First-principles data

r2SCAN+rVV10 run on Hf1 Se4 V1 (P4/mmm) finished: total magnetic moment per atom = 0.3 μB per atom
PBE run on manganese monosulfide (Fm3̄m) (remark: not the ground state; without LO-TO splitting) finished: highest phonon wavenumber at q = 0 (without LO–TO splitting) = 204 1/cm; vs observed: MnS (rock salt, Fm-3m): highest zone-centre phonon = 185 cm⁻¹ (infrared reflectance)
LDA run on Cl2 I1 Na1 (R3̄m) finished: E_form = -1.1 eV atom⁻¹
SevenNet-0 (machine-learned potential) run on chalcopyrite ZnSnP2 (I-42d), +1.5% uniaxial strain along [001] finished: atomic volume = 23 Å³/atom
SCAN run on L10 FePd (P4/mmm), no spin (remark: doubtful: it includes the strain energy of another functional's geometry) finished: E − E_FM (reference started ferromagnetic) = 1671 meV per Fe atom
PBE run on Ge1 Hf1 O6 Si1 (P2) finished: calculated minimum direct energy gap = 4.364 eV
PBE run on In2 Ir3 Li1 Mg2 (P4̄m2) finished: atomic volume = 16 Å³/atom
PBE run on Fe3Co2Ni (Cmmm), +3% biaxial strain in the (001) plane finished: calculated bandgap = 0.0 eV
PBE run on rock-salt tantalum mononitride finished: crystal density = 15.03 g/cm^3, mean nearest-neighbour distance = 2.208 Å, unit-cell edge length a = 4.416 Å, average distance from the Ta site to its 6 nearest neighbors = 2.208 Å; vs observed: density = 15.6 g/cm³ (δ, fcc), a = 4.336 Å (δ, fcc)
revPBE run on AlGa3O6 (Cm) finished: calculated bandgap = 2.7 eV; vs observed: Al0.5Ga1.5O3 (alloy, monoclinic beta, C2/m): band gap = 5.15 eV (film, XPS energy loss onset)
PBEsol run on fluorite-type Al₂Cu, -0.5% (111) biaxial strain finished: unit-cell edge length a = 5.718 Å, crystal density = 4.175 g/cm^3, mean nearest-neighbour distance = 2.473 Å, shortest Cu–neighbor distance in the first coordination shell = 2.473 Å, distance from Cu to its farthest first-shell neighbor = 2.484 Å, out-of-plane strain normal to (111) = 0.369 %; vs observed: unstrained Al2Cu (I4/mcm): density = 4.35 g/cm³
HSE06@PBE run on Se1 Te1 W1 (P6̄m2), (0001)-plane biaxial strain: +1%, cell clamped out of plane finished: calculated minimum direct energy gap = 0.931 eV
HSE06@PBE run on La1 O6 Pb2 Ta1 (C2/m) finished: calculated bandgap = 2.9 eV
MACE-MPA-0+D3(BJ) (machine-learned potential) run on Na1 Nb1 S3 (R3c) finished: lowest zone-center optical phonon frequency (negative if imaginary) = 55.61 1/cm
PBEsol run on rutile TiO2 (P42/mnm) finished: ΔE relative to Pbca = 12.90 meV atom⁻¹
r²SCAN run on Hf2 Se4 Te2 Zr1 (P3m1) finished: N(E) within ~0.2 eV of E_F = 0.178 states/eV per atom
PBEsol run on As2 Ti1 W1 (Imm2), +1% (010) biaxial strain finished: atomic volume = 16 Å³/atom
SevenNet-l3i5 (machine-learned potential) run on Pb5 S4 Se1 (C2/m), +1.5% (001) biaxial strain finished: atomic volume = 28 Å³/atom
r2SCAN+rVV10 run on Janus SnSSe (P3m1), at 1 GPa finished: calculated minimum direct energy gap = 1.529 eV
PBEsol+D3 run on Cd2 S1 Se1 (P4/mmm), uniaxially strained by +1.6% along [001] finished: strain energy = 2.301 meV atom⁻¹, axial stress under uniaxial loading (tensile positive) = 2.033 GPa
PBEsol run on CsLaSn2O6 (I-42m) finished: atomic volume = 14 Å³/atom
r²SCAN run on C4 Cr1 Ti2 Zr1 (C2/m) (remark: doubtful: it includes the strain energy of another functional's geometry) finished: E_form = -0.7 eV atom⁻¹
LDA run on Al6 As5 P1 (P3m1), at the lattice parameters of Ga₆PAs₅ finished: mean nearest-neighbour distance = 2.404 Å, average distance from the Al site to its 4 nearest neighbors = 2.413 Å
rVV10 run on Cu1 Ge1 O2 (P4/nmm) finished: bulk modulus B_0 = 46 GPa